Calculated properties

As measured, Ni3Sn (P63/mmc) has a volume of 12.89 Å³/atom (diffraction).
Task: estimate the HSE06 result for hexagonal Ni3Sn.
Answer: volume per atom 12 Å³ per atom